Simulation summary

Formula  Space group  Theory  Remark  Formation energy [eV/atom]  expt.
MgMn7O12  R-3  PBE+U  -  -2.01  -
Cu2GeHfO4  P-3m1, no. 164  PBE  -  -1.38  -
InGaAl2N4  P-42m  PBEsol  -  -0.98  -
CsKCl2  Cmcm  PBEsol  -  -1.95  -
TiPtS2Se2  P-3m1, no. 164  rev-vdW-DF2  -  -0.84  -
CsInMoS4  F-43m  PET-OMat-S (machine-learned potential)  -  -0.50  -
β-Si3N4  -  TPSS  doubtful: it includes the strain energy of another functional's geometry  -1.17  formation enthalpy = -828 kJ/mol (powder, 298.15 K, fluorine combustion calorimetry)
TiWCo4  F-43m, no. 216  PBEsol  doubtful: it includes the strain energy of another functional's geometry  -0.14  -
W3TaS4Se4  P-6m2  PBE+D3(BJ)  -  -0.80  -
WSiC2  P63mc, no. 186  PBE  -  0.27  -
zinc-blende CdS  F-43m  PBE  -  -0.66  formation enthalpy = -147.6 kJ/mol (powder, 298 K, oxide melt drop solution calorimetry)
Ca6Sb3Br2Cl  P31m, no. 157  r2SCAN  -  -1.65  -
GeBiSbSe4  I-4m2, no. 119  vdW-DF-C09  -  -0.22  -
MgZnAl4O8  F-43m  LDA  doubtful: it includes the strain energy of another functional's geometry  -3.12  -
CdSnH3F3  Pmmm  PBEsol  -  -0.94  -
GdCu6Zn2In4  Immm, no. 71  PBE+U  -  -0.16  -